Simulation summary

tetragonal thallium indium diselenide; AM05; C33 73.3 GPa; C44 11.0 GPa; C66 10.2 GPa [lab value: C33 83.54 GPa (single crystal, ultrasonic pulse-echo overlap), C44 11.88 GPa (single crystal, ultrasonic pulse-echo overlap), C66 11.24 GPa (single crystal, ultrasonic pulse-echo overlap)]
O29W10 (P2/m); r2SCAN+U; a-axis length 12.139 Å; unit-cell edge length b 3.775 Å; c 23.650 Å; interaxial angle β 94.77 degrees [lab value: a = 12.08, b = 3.782, c = 23.62 Å (polycrystal, powder X-ray diffraction, on the paper's own axes)]
LiZnPO4 (Cc); r2SCAN0; a-axis length 17.166 Å; unit-cell edge length b 9.692 Å; c 17.017 Å; interaxial angle β 111.01 degrees
half-Heusler HfPdSn; vdW-DF3-opt2; enthalpy of formation -0.72 eV per atom
hexagonal La2O3 (P-3m1); HSE06+D3; a-axis length 3.895 Å; c 6.009 Å [lab value: a = 3.938 Å]
HoIr (Pm-3m); rev-vdW-DF2; enthalpy of formation -0.90 eV per atom [lab value: formation enthalpy -161 kJ/mol, or -0.836 eV/atom (298 K, high temperature calorimetry)]
CsTa3O6(SeO3)2 (P-3m1); r2SCAN+D4; atomic volume 15.6 Å³ per atom [lab value: volume 15.47 Å³/atom (293 K, diffraction)]
clausthalite (lead selenide); HSE06+D3; atomic volume 27.9 Å³ per atom [lab value: volume 28.45 Å³/atom (120 K, diffraction)]
cubic lithium iodide; AM05; calculated energy gap 4.29 eV [lab value: band gap 6.1 eV (rock salt, mostly low-temperature values)]
Ba(N3)2 (P21/m); HSEsol; static dielectric constant κ 7.0 [lab value: static permittivity 7.7]
Ca3LiO6Os (R-3c); r2SCAN0; enthalpy of formation -2.53 eV per atom
calcium tantalum oxynitride (Pmc21); AM05; atomic volume 12.2 Å³ per atom
NdVO4 (I41/amd); vdW-DF2 (remark: without LO-TO splitting); highest-frequency Γ mode without LO–TO splitting 835 cm⁻¹ [lab value: highest zone-centre phonon 871 cm⁻¹ (zircon, single crystal, 298 K, A1g, highest Raman-active mode)]
LiCaAlF6 (P-31c); revPBE+D3; K0 66 GPa
orthorhombic palladium disulfide (Pbca), lattice parameters and atomic positions from r2SCAN+rVV10; HLE17; calculated energy gap 0.15 eV [lab value: band gap 0.8 eV (powder, upper end of quoted experimental range 0.7-0.8 eV)]
Cs2TeI6 (Fm-3m), on the r2SCAN+rVV10 structure; G0W0@HSE06; calculated energy gap 2.33 eV [lab value: optical gap 1.59 eV (approximate, UV-visible diffuse reflectance)]
quartz-type gallium arsenate; HSE06+D3; K0 38 GPa
rock-salt ZrC (Fm-3m); revPBE; atomic volume 13.2 Å³ per atom [lab value: volume 12.98 Å³/atom (298 K, diffraction)]
rubidium iron molybdate (P-3m1); revTPSS; calculated energy gap 1.43 eV
O11Pr2Te4 (C2/c); DFT (r2SCAN); a-axis length 12.738 Å; unit-cell edge length b 5.273 Å; c 16.467 Å; interaxial angle β 105.35 degrees
filled skutterudite Fe4P12Pr; B3LYP (remark: 4f moments left out); net spin moment 0.03 Bohr magnetons per atom
NaCl-type potassium bromide; revPBE+D3; longitudinal velocity of sound 3.01 km/s; transverse sound velocity 1.68 km/s; Debye characteristic temperature 159 K [lab value: longitudinal speed of sound 3.032 km/s (NaCl structure, polycrystal, derived from elastic constants and density, VRH average), transverse speed of sound 1.696 km/s (rock salt, single crystal, 300 K, Hill average of single-crystal constants, ultrasonic pulse), Debye temperature 180 K (calorimetric, fit at T near theta/2)]
Re2C (P63/mmc); DFT (PBE); a-axis length 2.858 Å; c 9.897 Å [lab value: a = 2.842, c = 9.858 Å (powder XRD)]
chalcopyrite ZnSnAs2 (I-42d); hybrid DFT (HSE06); K0 61 GPa
eulytine-type bismuth germanate; LAK; enthalpy of formation -1.64 eV per atom
spinel cadmium chromium selenide (Fd-3m); rVV10; C33 87.7 GPa; C44 31.9 GPa; C66 31.9 GPa
monoclinic zinc tungstate; DFT (PBEsol) (remark: without LO-TO splitting); highest-frequency Γ mode without LO–TO splitting 880 cm⁻¹ [lab value: highest zone-centre phonon 906.9 cm⁻¹ (wolframite, 298 K, highest Raman-active mode, Ag; infrared modes not listed, Raman spectroscopy)]
wurtzite ZnS (P63mc); B3LYP; calculated energy gap 3.40 eV [lab value: band gap 3.91 eV (2H, 2 K, gap at Gamma)]
zincospiroffite (O8Te3Zn2); HSE06+D3; atomic volume 14.3 Å³ per atom [lab value: volume 14.82 Å³/atom (diffraction)]
rock-salt manganese sulfide; HSE06+D3 (remark: D3 may have made this false); μ_spin(Mn) 4.37 μB [lab value: ordered moment 5 μB (α, for Mn, low temperature, neutron diffraction)]
pyrite-type zinc disulfide; B3LYP; calculated direct band gap 3.12 eV
fluorite-type lanthanum dihydride (Fm-3m); HSE06+D3; net spin moment 0.00 Bohr magnetons per atom